1. CoNiCu$_2$ (space group R3m, rhombohedral): DFT (r2SCAN) logarithmic volume derivative of the magnetic moment 0.64, bulk modulus of elasticity 184 GPa
2. Mo$_3$Cr$_3$C (space group Fd$\bar{3}$m, cubic): DFT (r2SCAN) logarithmic volume derivative of the magnetic moment 7.86, bulk modulus of elasticity 222 GPa
3. SnVTe$_4$ (space group C2/m, monoclinic): r²SCAN+rVV10 logarithmic volume derivative of the magnetic moment 0.39, bulk modulus of elasticity 31.8 GPa
4. Mn$_2$Ni$_9$Zn (space group P4/mmm, tetragonal): DFT (r2SCAN) logarithmic volume derivative of the magnetic moment 0.67, bulk modulus of elasticity 189 GPa
5. Sr$_4$V$_3$O$_{10}$ (space group Immm, orthorhombic): r²SCAN+U logarithmic volume derivative of the magnetic moment 0.74, bulk modulus of elasticity 156 GPa
6. Mn$_5$CuAl$_6$ (space group Cmmm, orthorhombic): DFT (r2SCAN) logarithmic volume derivative of the magnetic moment 1.04, bulk modulus of elasticity 98.8 GPa
7. YCoRu (space group Imma, orthorhombic): DFT (r2SCAN) logarithmic volume derivative of the magnetic moment 1.28, bulk modulus of elasticity 132 GPa
8. Y$_2$MnIr$_4$Ga$_3$ (space group P$\bar{4}$m2, tetragonal): DFT (r2SCAN) logarithmic volume derivative of the magnetic moment 0.53, bulk modulus of elasticity 150 GPa
9. YbPd (space group Pm-3m): DFT (r2SCAN) logarithmic volume derivative of the magnetic moment -0.29, bulk modulus of elasticity 79.8 GPa [lab value: bulk modulus = 47.18 GPa (295 K, high-pressure X-ray diffraction)]
10. WFePt4 (space group P4/mmm): DFT (r2SCAN) logarithmic volume derivative of the magnetic moment 0.41, bulk modulus of elasticity 253 GPa
11. ZrMn$_2$ (space group P6$_3$/mmc, hexagonal): DFT (r2SCAN) logarithmic volume derivative of the magnetic moment 1.19, bulk modulus of elasticity 84.2 GPa [lab value: bulk modulus = 150 GPa (powder, high-pressure X-ray diffraction)]
12. ScTi$_2$In (space group Cmcm, orthorhombic): DFT (r2SCAN) logarithmic volume derivative of the magnetic moment 0.40, bulk modulus of elasticity 86.0 GPa
13. CoNiIrGa (space group F$\bar{4}$3m, cubic): DFT (r2SCAN) logarithmic volume derivative of the magnetic moment 0.88, bulk modulus of elasticity 210 GPa
14. Sr3LaAl3TaO12 (space group Cmmm): DFT (r2SCAN) logarithmic volume derivative of the magnetic moment 1.26, bulk modulus of elasticity 186 GPa
15. CsCl-type YbRu: DFT (r2SCAN) logarithmic volume derivative of the magnetic moment -0.15, bulk modulus of elasticity 116 GPa
16. Fe$_4$GaSb$_{12}$ (space group Im$\bar{3}$, cubic): DFT (r2SCAN) logarithmic volume derivative of the magnetic moment 2.77, bulk modulus of elasticity 73.8 GPa